Simulation summary

Crystal  Symmetry  System  measured  Theory  Remark  Result
Hf1 O8 Sn3  P-4m2  -0.5% [001] uniaxial strain  -  optB88-vdW  -  energy relative to the unstrained cell 0.091 meV/atom; uniaxial stress, positive in tension -0.477 GPa
O1 S1 Zn2  P-4m2  -  -  WC  doubtful: the cell and its end members may not have kept one structure  energy of mixing from ZnS and ZnO in the F-43m structure 97.05 meV/atom
C1 In1 Mo1 Ti1  P-6m2  -  -  DFT-r2SCAN  -  volume 14.6 Å³ per atom
S3 W1  P6/mmm  -  -  DFT-PBEsol  -  density of states within about 0.4 eV of the Fermi level 0.506 states/eV per atom; highest zone-centre vibration of the computed cell 466.6 cm⁻¹
NaH3N3C3O3Cl  R3m  -2.25% biaxial strain parallel to (0001)  -  GW (G₀W₀@HSE06)  doubtful: the step to a band edge, which was taken from another method's bands, may not hold here  computed smallest direct gap 8.903 eV
Ir2 Si3 Ti3  P-62m  -  -  PET-OMAD-S (machine-learned potential)  -  elastic constant C44 101.2 GPa; Poisson's ratio (Hill average) 0.252; longitudinal speed of sound in a polycrystal 5.937 km/s; transverse speed of sound in a polycrystal 3.419 km/s; elastic Debye temperature 459.1 K
Ba1 O2 Zn1  P3_121  -  volume 16.84 Å³/atom (diffraction)  HISS  -  volume 16.6 Å³ per atom
Cl2 Se1 Zn2  P-3m1  -  -  PBEsol+D3  without LO-TO splitting  highest zone-center phonon 268 cm⁻¹
V3Zn  Cmmm  -  -  DFT-PBEsol  -  density of states within about 0.2 eV of the Fermi level 1.007 states/eV per atom; mean Fermi velocity 3.160 10⁵ m/s; shear modulus (Hill average) 58.77 GPa; Young's modulus (Hill average) 158.4 GPa; Drude plasma energy (mean over directions) 5.350 eV; resistivity times mean free path, ρλ (mean over directions) 7.622 10⁻¹⁶ Ω m²
Ni3 Ti1  Fmmm  -  Ni3 Ti1 (P63/mmc): volume 11.67 Å³/atom (diffraction)  DFT (LDA)  -  volume 11.0 Å³ per atom
Ac1 Al1 O4 Sr1  I4mm  -  -  DFT-PBEsol  -  static dielectric constant 19.1
CaLaAuCu  F-43m  -  -  DFT-r2SCAN  -  elastic constant C44 23.74 GPa; Poisson's ratio (Hill average) 0.327; longitudinal speed of sound in a polycrystal 3.470 km/s; transverse speed of sound in a polycrystal 1.760 km/s; elastic Debye temperature 202.9 K